Computed values

crystal & symmetry & case & theory & remark & result & measured \\
\hline
Y₃ZrRh₄ & #123 & neutral missing Y atom (14-fold site), supercell of 32 atoms & HSE06 & - & electronic DOS in a window of about ±0.4 eV centered on the Fermi energy 0.414 states/eV per atom & - \\
ZrTiCu₂Si₄ & #99 & neutral Si-on-Cu antisite defect, 32-atom cell, chemical potentials of the pure elements & HSE06 & doubtful: it includes the strain energy of another functional's geometry & defect formation enthalpy ΔHf -0.22 eV & - \\
monoclinic indium digermanate & - & Be at the In position, substituted fraction x = 1/6 & GGA-PBEsol & - & total spin magnetic moment of the cell 1 μ_B; maximum spin magnetic moment on a single atom 0.136 μ_B & - \\
stishovite (silicon dioxide) & #136 & (101) surface, t_film = 9.0 Å & HSEsol & - & theoretical energy gap 6.08 eV & bulk SiO2 (P42/mnm): optical gap 8.75 eV (single crystal, 290 K, optical absorption threshold) \\
Mg₈Al₁₅Ge & #5 & - & r²SCAN & - & lattice constant a 5.929 Å; length of lattice vector b 24.47 Å; c-axis lattice parameter 5.924 Å & - \\
trihafnium tetranitride & #166 & (112̄0) surface, t_film = 5.1 Å & HSE12 & - & E_vac − E_CBM 2.10 eV & - \\
MgZrPtPd & #216 & - & HSE06 & - & theoretical energy gap 0.00 eV & - \\
cuprous phosphide & #185 & neutral missing Cu atom (site 4 of 4), supercell of 24 atoms & MS1 & - & electronic DOS in a window of about ±0.4 eV centered on the Fermi energy 0.172 states/eV per atom & - \\
wolframite-type gallium orthoniobate & - & (001) surface, t_film = 4.9 Å & r²SCAN+D3(BJ)-ATM & - & E_vac − E_CBM 4.25 eV & - \\
Pt₅In & #65 & - & PET-OMAD-S (machine-learned potential) & - & enthalpy of formation -0.22 eV/atom & - \\
InSbSnS & #160 & (112̄0) surface, t_film = 7.1 Å & GGA-PBEsol & - & theoretical energy gap 0.57 eV & - \\
TaMoReSe6 & - & Br substituting for Se (next to 1 Mo and 2 Re) in a sheet, 1 in 18 & PBEsol+SOC & - & total spin magnetic moment of the cell 0.948 μ_B; maximum spin magnetic moment on a single atom 0.331 μ_B; maximum absolute local orbital moment 0.006 μ_B & - \\
LaAl₂Si₂ & #164 & neutral missing La atom, 45-atom cell, chemical potentials of the pure elements & r²SCAN & doubtful & defect formation enthalpy ΔHf 3.37 eV & - \\
YPt₂Cu₂ & #139 & - & GGA-PBEsol & - & lowest zone-center optical phonon frequency (negative if imaginary) 80.05 cm⁻¹ & - \\
scandium monotelluride & #194 & N at the Te position (site 2 of 2), substituted fraction x = 1/16 & mTASK & - & electronic DOS in a window of about ±0.4 eV centered on the Fermi energy 0.511 states/eV per atom & - \\
Ge₉C & #8 & (010) surface, t_film = 7.7 Å & r²SCAN & - & surface energy per unit area 1.01 J/m2 & - \\
PdCuGa & I4mm & (100) surface, 4.6 Å film & BEEF-vdW & - & workfunction 4.75 eV & - \\
LuCrO4 & I41/amd & (110) surface, 7.4 Å film & GGA-PBEsol & - & electronic DOS in a window of about ±0.2 eV centered on the Fermi energy 0.542 states/eV per atom; spin polarisation near the Fermi level 98.64 %; maximum spin magnetic moment on a single atom 1.323 μ_B & - \\
K2HfTeO6 & Fm-3m & neutral Hf vacancy, 40-atom cell & r²SCAN & - & total spin magnetic moment of the cell 3.999 μ_B; maximum spin magnetic moment on a single atom 0.368 μ_B & - \\
Sn2GeSi2 & P1 & neutral Ge vacancy (next to 1 Si and 3 Sn), 30-atom cell & TASK & - & theoretical energy gap between occupied and unoccupied states 0.000 eV & - \\
Y₄Co₂NiGa & #25 & - & HSEsol & - & theoretical energy gap 0.00 eV & - \\
Pt₃In₂Sb & #63 & (010) surface, t_film = 7.1 Å & r²SCAN & - & workfunction 4.31 eV & - \\
BaCrS2 & P4/nmm & Al substituting for Cr, 1 in 8 & PBEsol+DMFT & - & max. long-lived d moment (PM state) 4.218 μ_B; maximum instantaneous local moment of a d shell 4.308 μ_B & - \\
Sc₂Fe₂CSn₂ & #12 & (010) surface, t_film = 8.4 Å & HSE06 & - & workfunction 3.85 eV & - \\